{"compound": "Li3PaS4 (lithium protactinium sulfide)", "space_group": "P2/c", "system": "Lu-on-Pa substitution (LuPa)", "method": "the study of a defect (r2SCAN, against HSE06's band edges, with one trapped carrier's self-interaction removed)", "defect's formation energy in mid-gap, under the growth that favours it [eV]": 0.74}
{"compound": "La4Al6O15", "space_group": "C2/c", "method": "PBEsol ΔSCF, scaled to measurement", "estimated energy of Ce³⁺'s lowest 4f-5d absorption [eV]": 3.82}